First-principles data

PET-MAD-S 1.6 (machine-learned potential) run on Li3PSe4 (Pmn21) finished: volume = 23.1 Å3/atom
GGA-PBEsol run on cubic Laves phase Ni₂La finished: volume = 15.8 Å3/atom; vs experiment: volume = 15.86 Å³/atom (diffraction)
r²SCAN run on MoV (Pm3̄m) finished: volume = 14.3 Å3/atom
GGA-PBEsol run on RuAl (Cmme) finished: volume = 13.6 Å3/atom; vs experiment: RuAl (Pm-3m): volume = 13.39 Å³/atom (diffraction)
MS-B86bl run on chalcopyrite MgSiP2 (I-42d) finished: volume = 21.2 Å3/atom; vs experiment: volume = 20.65 Å³/atom (diffraction)
HISS run on Sn₂RbCsO₃ (R3̄m), (101̄0) plane strained biaxially by -2.4% finished: volume = 23.7 Å3/atom
GAM run on In₂HgCu₂Se₅ (Cm) finished: volume = 28.2 Å3/atom
r²SCAN run on SrAg2Au2 (I4/mmm) finished: volume = 22.7 Å3/atom